Simulation summary

## hafnium (Hf) (R-3m)
SevenNet-0 (machine-learned potential) results
volume per atom: 22.5 Å³ per atom
expt.: Hf (P63/mmc): volume = 22.38 Å³/atom (diffraction)

## TiPt2Al (P4/mmm)
HSE06 results
volume per atom: 14.6 Å³ per atom

## AgCuHgSnTe4 (I-4), +3% uniaxial strain along [100]
SevenNet-0 (machine-learned potential) results
volume per atom: 33.1 Å³ per atom

## Ca2TaN3 (C2/m)
r²SCAN results
volume per atom: 12.8 Å³ per atom

## SnSe2 (R-3m), +3% uniaxial strain along [11-20]
rev-vdW-DF2 results
volume per atom: 27.1 Å³ per atom
expt.: unstrained SnSe2 (P-3m1): volume = 25.74 Å³/atom (diffraction)

## CoAu4Cu3 (Pmmm)
HISS results
remark: doubtful: it relaxed to a cell whose proportions differ from the given one's by over 8%
volume per atom: 15.0 Å³ per atom

## Ir7Ga (Fm-3m)
r²SCAN results
volume per atom: 14.3 Å³ per atom

## VPt3 (Pm-3m), +1% biaxial strain in the (001) plane
r2SCAN-L results
volume per atom: 15.2 Å³ per atom
expt.: unstrained VPt3 (Pm-3m): volume = 14.59 Å³/atom (diffraction)

## Y5SeP4 (R-3m)
HSE06 results
volume per atom: 22.9 Å³ per atom

## Sn2PtS3Se3 (P3m1), +0.5% uniaxial strain along [1-100]
HSE06+D3 results
volume per atom: 23.2 Å³ per atom

## RuTiTaO6 (P42nm), -0.5% biaxial strain in the (001) plane
PBEsol results
volume per atom: 10.8 Å³ per atom

## CaPtGa6 (P4/mmm), -0.5% biaxial strain in the (001) plane
PBEsol results
volume per atom: 18.8 Å³ per atom